Ir$_7$Cu (Fm$\bar{3}$m, No. 225), (001) biaxial strain, ε = -3% by HSE06 → calculated band gap 0.0 eV
ordered SnS$_{0.75}$Te$_{0.25}$ (Cmmm, No. 65) by revM11 (remark: doubtful) → calculated band gap 3.2 eV
HgBeSi$_2$N$_4$ (C222, No. 21) by HSE06 → calculated band gap 0.0 eV
Ga$_6$Sr$_4$O$_{12}$S (I$\bar{4}$3m, No. 217), (001) biaxial strain, ε = +1.5% by HSE06 → calculated band gap 3.7 eV
cadmium(II) selenide (R3m, No. 160) by HSE06 → calculated band gap 1.5 eV [measured: CdSe (wurtzite, P63mc): band gap = 1.73 eV (at Γ)]
high quartz (silicon(IV) oxide), +2.4% strain applied along the [0001] axis by LMBJ → calculated band gap 8.9 eV [measured: unstrained SiO2 (amorphous, fused silica): band gap = 8.7 eV]
Ta$_2$HgO$_6$ (P4$_2$/mnm, No. 136), (001) biaxial strain, ε = -1.5% by r2SCAN → calculated band gap 2.7 eV
tantalum disulphide (Fmm2, No. 42) by HSE06+D3(BJ) → calculated band gap 0.0 eV
Pd$_2$CoTi$_2$Si$_4$ (P$\bar{3}$m1, No. 164), uniaxial [11$\bar{2}$0] strain of +1.6%, laterally clamped by HSE06 → calculated band gap 0.0 eV
Ta2Nb4As3Bi3 (Cm), +3% biaxial strain in the (100) plane by r2SCAN → calculated band gap 0.0 eV
AgCu2Al4 (R-3m) by OFR2 → calculated band gap 0.0 eV
ZnAg$_9$ (Pmmm, No. 47) by HSE06 → calculated band gap 0.0 eV
cubic perovskite strontium ferrate(IV) (Pm$\bar{3}$m, No. 221) by PBEsol → calculated band gap 0.0 eV [measured: SrFeO3 (Pm-3m): band gap = 0.0 eV (film, ellipsometry)]
MoV$_2$O$_6$ (P$\bar{3}$1m, No. 162), cell parameters taken from Ta$_2$MoO$_6$ by revTPSS → calculated band gap 0.0 eV
VTa$_2$O$_6$ (P4$_2$/mnm, No. 136), (100) biaxial strain, ε = +2% by r²SCAN+SOC (remark: not the ground state) → calculated band gap 0.3 eV
potassium germanium fluoride (P$\bar{3}$m1, No. 164), (0001) biaxial strain, ε = -1.2% by HSE06@PBE → calculated band gap 8.5 eV
Al5PAs3Sb (Imm2), Imm2 order with 40% unlike pairs by PBEsol+D3(BJ) → calculated band gap 0.9 eV
GeSi$_5$C$_5$Sn (Pmm2, No. 25) by HSE06 → calculated band gap 0.0 eV
orthorhombic Cu2KPSe4 (I222, no. 23) by rSCAN → calculated band gap 0.6 eV
C$_6$H$_{18}$Si$_2$Te (C2/c, No. 15) by HSE06+D3 → calculated band gap 4.9 eV
HgCd$_2$Mg$_3$Se$_6$ (P3m1, No. 156), at 8 GPa by ωB97X → calculated band gap 6.3 eV
Sn$_2$CaS$_3$ (I4/mmm, No. 139) by HSE06 → calculated band gap 0.6 eV
ZrCaSiGeO$_7$ (P1, No. 1) by HSE06 → calculated band gap 6.5 eV
La$_2$AsTe (Cmme, No. 67) by HSE06 → calculated band gap 0.0 eV